HSE predicts that TiNb2Mo3 [Amm2] has a calculated electronic band gap of 0.00 eV.
GGA-PBEsol predicts that intermetallic TaMo3Ru4Au4 [Imm2] (remark: doubtful: the cell and its end members may not have kept one structure) has a ΔH_mix relative to TaRuAu (I4mm) and MoRuAu (I4mm) of 5.259 meV/atom.
PET-OMat-S (machine-learned potential) predicts that RuIr2Cu [P4/mmm] has an E_f of 0.04 eV atom⁻¹.
rVV10 predicts that V3S2Se4 [P-3m1] has an E_f of -0.75 eV atom⁻¹.
r²SCAN predicts that the cadmium sulfide CdS [P6_3mc] (under 6 GPa pressure) (remark: without LO-TO splitting) has a top zone-centre optical mode of 332 cm-1. Experiment gives CdS (F-43m) a highest zone-centre phonon of 246 cm⁻¹ (film, 4.1 nm, 100 K, in situ resonant Raman).
HSE predicts that intermetallic PdPtAgGa [I4/mmm] has an average DOS within approximately ±0.4 eV of the Fermi level of 0.214 states/eV per atom, a highest zone-center phonon frequency of the computed cell of 225.0 cm-1 and a ΔH_mix relative to Pt2AgGa (P4/mmm) and Pd2AgGa (P4/mmm) of -9.685 meV/atom.
r2SCAN+D3(BJ) gives the lanthanum manganese arsenide LaMnAs [P4/nmm] (remark: doubtful; without LO-TO splitting) a top zone-centre optical mode of 208 cm-1.
r²SCAN predicts that intermetallic SrCa3Pt6Zn2 [R3m] has an E_f of -0.95 eV atom⁻¹.